Computed values

Calculations on a neutral missing Ge atom (site 2 of 2) in ordered Ge1.5Si1.5N4 (space group C2, #5) (28-atom simulation cell) with mBJ (remark: doubtful) yield a calculated max. energy gap near EF of 1.605 eV.

Experimentally, undoped ZrO2 (P21/c) has a band gap of 5.5 eV. With GGA-PBEsol, we obtain for Ge substituting for Zr in rutile-type ZrO2 (space group P42/mnm) (1 in 8) a calculated max. energy gap near EF of 2.765 eV and a calculated energy gap between occupied and unoccupied states of 2.765 eV.

With GGA-PBEsol, we obtain for a Pt-for-Ru substitution in RuIr (space group R-3m, #166) (1 of 16 replaced) a density of electronic states g(E) within roughly 0.4 eV on either side of the Fermi level of 0.934 states/eV per atom.

With GGA-PBEsol, we obtain for a neutral missing Li atom (next to 1 As, 4 Li and 3 Sb) in ordered Li3Sb0.5As0.5 (space group R-3m, #166) (vs. pure elements, 32 atoms/cell) a defect formation energy of 0.9 eV.

Calculations on Al2NP (space group P3m1, #156) with GGA-PBE yield an E_form of -0.7 eV/atom.

With GGA-PBEsol, we obtain for KPt2Se3 (space group R-3m, #166) (remark: doubtful) a total (electronic + ionic) dielectric constant of 13.

With DFT-LDA, we obtain for an In-for-Hg substitution in ordered Hg0.5Zn0.5S0.5Te0.5 (space group R3m, #160) (1 of 7 replaced) (remark: doubtful: it includes the strain energy of another functional's geometry) a substitution energy E_sub of -0.1 eV.

With r2SCAN meta-GGA, we obtain for L21 LuAu2In a density of electronic states g(E) within roughly 0.4 eV on either side of the Fermi level of 0.353 states/eV per atom.